First-principles data

| crystal | symmetry | system | theory | remark | result | observed |
|---|---|---|---|---|---|---|
| ScCrO<sub>4</sub>Cl | C2/m | - | HSE | - | calculated band gap 2.30 eV | - |
| BeGeN<sub>2</sub> | Pmc2<sub>1</sub> | - | HSE | - | calculated band gap 4.81 eV | band gap = 4.9 eV (powder, diffuse reflectance) |
| Fe<sub>2</sub>Co<sub>4</sub>ZnAl | P4/mmm | - | r²SCAN | - | total magnetic moment per atom 1.34 Bohr magnetons per atom | - |
| La<sub>2</sub>NdAlBr<sub>3</sub> | P4/mmm | - | r2SCAN+rVV10 | - | enthalpy of formation -1.48 eV atom⁻¹ | - |
| AuBiSb | P2<sub>1</sub>3 | - | r²SCAN | - | enthalpy of formation -0.04 eV atom⁻¹ | - |
| Li<sub>2</sub>MgO<sub>2</sub> | P4<sub>2</sub>/nmc | - | HSE | - | calculated direct band gap 5.83 eV | - |
| La<sub>4</sub>NiO<sub>8</sub> | Cmmm | - | derived from the filling of voids (a learned potential's choice of filling) | - | theoretical specific capacity for lithium insertion 36 mAh/g | - |
| (001) Mg<sub>2</sub>Te<sub>3</sub>O<sub>8</sub> surface | C2/c | - | r²SCAN | - | H<sub>2</sub>O adsorption energy -0.80 eV | - |
| Rb<sub>15</sub>Ga(BF<sub>4</sub>)Br<sub>15</sub> | R3m | - | HSE | - | calculated direct band gap 4.88 eV; calculated energy gap including spin-orbit interaction 4.73 eV | - |
| HfTi4N5 | C2/m | - | r²SCAN | - | ρ<sub>calc</sub> 7.32 g/cm³; signed distance to the hull of all other phases (positive above) 19 meV per atom; crystal binding energy relative to isolated atoms 6.82 eV atom⁻¹; electronic density of states at the Fermi level N(E<sub>F</sub>) 0.40 per eV per atom | - |
| In2GaAs3 | I-4m2 | - | r²SCAN | - | enthalpy of formation -0.39 eV atom⁻¹ | - |
| GeSi<sub>3</sub>As | P-3m1 | - | r2SCAN+D4 | - | layer exfoliation energy 34.7 meV Å⁻²; exfoliation energy excluding the vdW contribution 22.2 meV Å⁻² | - |
| Ni<sub>6</sub>Cu<sub>3</sub>GaSi<sub>2</sub> | P-3m1 | - | r²SCAN | - | ρ<sub>calc</sub> 8.45 g/cm³; signed distance to the hull of all other phases (positive above) 61 meV per atom; crystal binding energy relative to isolated atoms 4.61 eV atom⁻¹; electronic density of states at the Fermi level N(E<sub>F</sub>) 0.47 per eV per atom | - |
| TiFeSi | Pnma | - | r²SCAN | - | site magnetic moment (max.) 2.21 μ_B; saturation magnetization 0.58 T; abs(P(E<sub>F</sub>)) 48 %; energy of the lowest non-ferromagnetic order relative to the ferromagnetic state 24 meV per magnetic atom | - |
| EuRu<sub>2</sub>P<sub>2</sub> | I4/mmm | He in an interstitial position (He<sub>i</sub>) | r²SCAN | in a cell of 15 atoms | binding energy E<sub>b</sub> of one inserted He atom -1.46 eV; excess volume of the cell with one added He atom over the pristine cell 11.7 Å3 | - |
| Ni<sub>5</sub>Cu<sub>2</sub>Zn<sub>6</sub> | I-43m | - | r²SCAN | - | average volume per atom 12.0 Å^3/atom | - |
| Pb4SiS5 | P1 | - | G0W0 with spin-orbit coupling | - | calculated band gap 1.21 eV | - |
| Ho<sub>4</sub>IrAl | F-43m | - | r²SCAN | - | ρ<sub>calc</sub> 9.77 g/cm³; signed distance to the hull of all other phases (positive above) -18 meV per atom; electronic density of states at the Fermi level N(E<sub>F</sub>) 0.58 per eV per atom | - |
| (110) HfTe surface | I4<sub>1</sub>md | - | r2SCAN+rVV10 | - | electron work function 3.55 eV | - |
| AgGa6Br6Cl5 | P1 | - | r2SCAN+rVV10 | - | average volume per atom 27.8 Å^3/atom | - |
| Ti<sub>2</sub>TaO<sub>2</sub>N | Pm | - | r²SCAN | - | ρ<sub>calc</sub> 8.31 g/cm³; crystal binding energy relative to isolated atoms 6.85 eV atom⁻¹; electronic density of states at the Fermi level N(E<sub>F</sub>) 0.097 per eV per atom | - |
| (001) HfRu<sub>2</sub>Si<sub>2</sub> surface | I4/mmm | - | r²SCAN | - | ΔE<sub>ads</sub> of undissociated H<sub>2</sub> at the r²SCAN level -0.33 eV | - |
| PrFeSi | P4/nmm | spin-paired calculation | r²SCAN | - | ρ<sub>calc</sub> 6.37 g/cm³; electronic density of states at the Fermi level N(E<sub>F</sub>) 0.927 per eV per atom | - |
| sodium hexafluoroniobate | R-3 | - | DD-RSH-CAM | - | bandgap calculated with the DD-RSH-CAM functional 12.01 eV | - |
| WMn<sub>4</sub>Sb<sub>4</sub> | I4/m | - | r²SCAN | - | site magnetic moment (max.) 3.62 μ_B; saturation magnetization 0.00 T; abs(P(E<sub>F</sub>)) 0.00 %; energy of the lowest non-ferromagnetic order relative to the ferromagnetic state -35 meV per magnetic atom | - |
| Pt2Ag3 | R-3m | - | r²SCAN | - | incompressibility 165 GPa | - |
| Rb<sub>3</sub>Ba<sub>2</sub>La<sub>3</sub>Pt<sub>4</sub>Zn<sub>4</sub>C<sub>12</sub> | P-3m1 | - | r2SCAN+rVV10 | - | average volume per atom 21.1 Å^3/atom | - |
| Zr<sub>9</sub>C<sub>6</sub>As<sub>4</sub> | R-3m | - | r²SCAN | - | incompressibility 176 GPa | - |
| (10-13) KMn<sub>3</sub>Sb<sub>4</sub> surface | P-3m1 | - | r²SCAN | - | surface energy σ 0.49 J m⁻² | - |
| KBe6I13 | R-3 | - | HSE | - | calculated band gap 3.55 eV | - |
| thorium monoxide | Fm-3m | - | r2SCAN+rVV10 | - | calculated band gap 0.00 eV | - |
| (010) magnesium chromate surface | C2/m | spin-paired calculation | r2SCAN+rVV10 | - | surface energy σ 0.65 J m⁻² | - |